How well do first-principles methods describe NaSr2IO6 (P21/c)?

### Highest zone-center phonon (calculated without LO-TO splitting)
| source | value | notes |
|---|---|---|
| r2SCAN | 720 cm⁻¹ | calculated |
| lab | 722 cm⁻¹ | powder, Raman |
| lab | 725 cm⁻¹ | powder, Raman spectroscopy |